Within optB88-vdW, hafnium ditelluride (HfTe2) (space group P-3m1, No. 164) is found to have a C13 of 10.43 GPa, a C33 of 32.46 GPa and a C44 of 11.36 GPa.
Within PBEsol+D3(BJ), Al3P2As (space group P3m1, No. 156) is found to have a C13 of 47.90 GPa, a C33 of 162.4 GPa, a C44 of 38.00 GPa, a Voigt-Reuss-Hill Poisson ratio ν_VRH of 0.284, an empirically estimated Vickers hardness of 6.546 GPa and a polycrystalline longitudinal sound velocity of 7.046 km/s.
Within PBE+D3(BJ), MoWS2Se2 (space group P-6m2, No. 187) is found to have a C13 of 11.77 GPa, a C33 of 66.34 GPa and a C44 of 22.51 GPa.
Within PBEsol, Ga4In4ScY3N12 (space group P3m1, No. 156) is found to have a C13 of 97.59 GPa, a C33 of 352.9 GPa, a C44 of 77.30 GPa, a Voigt-Reuss-Hill Poisson ratio ν_VRH of 0.343, a polycrystalline longitudinal sound velocity of 6.163 km/s and a transverse elastic wave velocity in the polycrystal of 3.010 km/s.
Within PBEsol, InScN2 (space group R-3m, No. 166) is found to have a C13 of 100.1 GPa, a C33 of 375.4 GPa and a C44 of 103.7 GPa.
Mg2CaSb2 (space group P-3m1, No. 164) was studied in RPBE, where its C13 equals 18.75 GPa, its C33 equals 63.52 GPa, its C44 equals 24.88 GPa, its Voigt-Reuss-Hill Poisson ratio ν_VRH equals 0.229, its polycrystalline longitudinal sound velocity equals 4.393 km/s and its transverse elastic wave velocity in the polycrystal equals 2.606 km/s. Experimentally, Mg2CaSb2 (P-3m1) has a longitudinal speed of sound of 4.33 km/s (polycrystal) and a transverse speed of sound of 2.716 km/s (polycrystal).
MoTiN2 (space group P-3m1, No. 164) was studied in revPBE, where its C13 equals 160.7 GPa, its C33 equals 726.0 GPa, its C44 equals 233.0 GPa, its Voigt-Reuss-Hill Poisson ratio ν_VRH equals 0.220, its polycrystalline longitudinal sound velocity equals 9.004 km/s and its transverse elastic wave velocity in the polycrystal equals 5.395 km/s.
Within rev-vdW-DF2, tungstenite (tungsten disulfide) (space group P6_3/mmc, No. 194) is found to have a C13 of 12.09 GPa, a C33 of 59.37 GPa, a C44 of 17.82 GPa and a Voigt-Reuss-Hill Poisson ratio ν_VRH of 0.215.
MoWO4 (space group P-6m2, No. 187) was studied in PBE+D3(BJ), where its C13 equals 9.84 GPa, its C33 equals 57.96 GPa, its C44 equals 10.25 GPa and its Voigt-Reuss-Hill Poisson ratio ν_VRH equals 0.268.
AlYN2 (space group P4/mmm, No. 123) was studied in PBEsol, where its C13 equals 101.2 GPa, its C33 equals 365.2 GPa and its C44 equals 147.7 GPa.
rhombohedral Bi2Se3 (space group R-3m) was studied in r2SCAN+D4, where its C13 equals 17.86 GPa, its C33 equals 33.00 GPa, its C44 equals 16.75 GPa and its Voigt-Reuss-Hill Poisson ratio ν_VRH equals 0.245.
Within r²SCAN, D022 hafnium trialuminide (space group I4/mmm, No. 139) is found to have a C13 of 53.34 GPa, a C33 of 229.3 GPa, a C44 of 101.5 GPa, a Voigt-Reuss-Hill Poisson ratio ν_VRH of 0.182, a polycrystalline longitudinal sound velocity of 6.164 km/s and a transverse elastic wave velocity in the polycrystal of 3.843 km/s.
tantalum phosphide (TaP) (space group P-6m2, No. 187) (in the unit cell of MoP) was studied in PBEsol, where its C13 equals 272.4 GPa, its C33 equals 601.1 GPa and its C44 equals 291.2 GPa.
In3PAs2 (space group P3m1, No. 156) was studied in PBE (remark: doubtful), where its C13 equals 27.92 GPa, its C33 equals 99.69 GPa and its C44 equals 22.03 GPa.
CsSr2AsCl2 (space group P-6m2) was studied in PW91, where its C13 equals 9.53 GPa, its C33 equals 47.47 GPa and its C44 equals 8.33 GPa.
Within PBEsol, WAs (space group I4_1md, No. 109) is found to have a C13 of 171.3 GPa, a C33 of 270.2 GPa and a C44 of 80.47 GPa.
Al3PAs2 (space group P3m1, No. 156) was studied in LDA, where its C13 equals 40.02 GPa, its C33 equals 156.8 GPa, its C44 equals 39.54 GPa, its Voigt-Reuss-Hill Poisson ratio ν_VRH equals 0.261, its empirically estimated Vickers hardness equals 6.780 GPa and its polycrystalline longitudinal sound velocity equals 6.421 km/s.
Within PBE, Li6SbBi (space group R-3m, No. 166) is found to have a C13 of 0.32 GPa, a C33 of 90.60 GPa, a C44 of 21.05 GPa, a Voigt-Reuss-Hill Poisson ratio ν_VRH of 0.184, a polycrystalline longitudinal sound velocity of 3.872 km/s and a transverse elastic wave velocity in the polycrystal of 2.409 km/s.
SbBN2 (space group P-3m1, No. 164) was studied in rev-vdW-DF2, where its C13 equals 4.96 GPa, its C33 equals 28.50 GPa, its C44 equals 2.49 GPa and its Voigt-Reuss-Hill Poisson ratio ν_VRH equals 0.278.
Ni2RuTa (space group P4/mmm, No. 123) was studied in PBE, where its C13 equals 173.3 GPa, its C33 equals 330.8 GPa, its C44 equals 147.4 GPa, its direction-averaged Drude plasma frequency equals 4.100 eV, its ab-plane unscreened plasma frequency equals 3.713 eV and its Drude plasma frequency for light polarized along c equals 4.780 eV.
Mg4SeTe3 (space group P-4m2, No. 115) was studied in PBEsol, where its C13 equals 34.12 GPa, its C33 equals 46.26 GPa, its C44 equals 17.26 GPa, its Voigt-Reuss-Hill Poisson ratio ν_VRH equals 0.357, its polycrystalline longitudinal sound velocity equals 3.870 km/s and its transverse elastic wave velocity in the polycrystal equals 1.822 km/s.
Within r²SCAN, InSc5N6 (space group P-3m1, No. 164) is found to have a C13 of 95.48 GPa, a C33 of 427.1 GPa, a C44 of 130.3 GPa, a Voigt-Reuss-Hill Poisson ratio ν_VRH of 0.214, a polycrystalline longitudinal sound velocity of 8.958 km/s and a transverse elastic wave velocity in the polycrystal of 5.405 km/s.
Within PBE, TiZrMg2S6 (space group R3, No. 146) is found to have a C13 of 46.77 GPa, a C33 of 112.5 GPa, a C44 of 28.87 GPa, a Voigt-Reuss-Hill Poisson ratio ν_VRH of 0.310, a polycrystalline longitudinal sound velocity of 6.075 km/s and a transverse elastic wave velocity in the polycrystal of 3.190 km/s.
Within PBE, Hf2SiC (space group P4/mmm, No. 123) is found to have a C13 of 56.21 GPa, a C33 of 344.4 GPa, a C44 of 69.14 GPa, a Voigt-Reuss-Hill Poisson ratio ν_VRH of 0.243, a polycrystalline longitudinal sound velocity of 5.218 km/s and a transverse elastic wave velocity in the polycrystal of 3.040 km/s.
Within PBEsol, SnAlSr (space group P-6m2, No. 187) is found to have a C13 of 16.35 GPa, a C33 of 56.61 GPa, a C44 of 30.03 GPa, a Voigt-Reuss-Hill Poisson ratio ν_VRH of 0.217, a polycrystalline longitudinal sound velocity of 4.262 km/s and a transverse elastic wave velocity in the polycrystal of 2.562 km/s.
Within PBEsol, NaPbO2 (space group P4/mmm, No. 123) is found to have a C13 of 42.41 GPa, a C33 of 310.5 GPa and a C44 of 49.71 GPa.
Within PBE, AlB2-type magnesium diboride (space group P6/mmm, No. 191) is found to have a C13 of 39.35 GPa, a C33 of 257.1 GPa, a C44 of 68.15 GPa, a Voigt-Reuss-Hill Poisson ratio ν_VRH of 0.188, a polycrystalline longitudinal sound velocity of 10.71 km/s and a transverse elastic wave velocity in the polycrystal of 6.641 km/s. When MgB2 (P6/mmm) is measured, the Poisson's ratio is 0.181 (ceramic, resonant ultrasound spectroscopy).
zinc metastannate (ZnSnO3) (space group R32, No. 155) was studied in LDA, where its C13 equals 126.3 GPa, its C33 equals 254.2 GPa, its C44 equals 59.84 GPa, its Voigt-Reuss-Hill Poisson ratio ν_VRH equals 0.349, its polycrystalline longitudinal sound velocity equals 6.263 km/s and its transverse elastic wave velocity in the polycrystal equals 3.017 km/s.
Within r²SCAN, nickel selenide (NiSe) (space group P4_2/mmc, No. 131) is found to have a C13 of 85.53 GPa, a C33 of 191.9 GPa, a C44 of 5.85 GPa and a Voigt-Reuss-Hill Poisson ratio ν_VRH of 0.416.
Within PBEsol, PdNi (space group P-6m2, No. 187) is found to have a C13 of 152.0 GPa, a C33 of 323.1 GPa, a C44 of 53.17 GPa, a maximum local spin moment of 0.807 μB, a direction-averaged Drude plasma frequency of 6.022 eV and an ab-plane unscreened plasma frequency of 6.005 eV.
In4SeS3 (space group P3m1) was studied in PBE+D3(BJ), where its C13 equals 13.21 GPa, its C33 equals 37.86 GPa, its C44 equals 9.61 GPa and its Voigt-Reuss-Hill Poisson ratio ν_VRH equals 0.272.
Within PBE, B3PAsSb (space group P3m1, No. 156) is found to have a C13 of 37.36 GPa, a C33 of 312.2 GPa, a C44 of 101.0 GPa, a Voigt-Reuss-Hill Poisson ratio ν_VRH of 0.154, an empirically estimated Vickers hardness of 16.83 GPa and a polycrystalline longitudinal sound velocity of 7.456 km/s.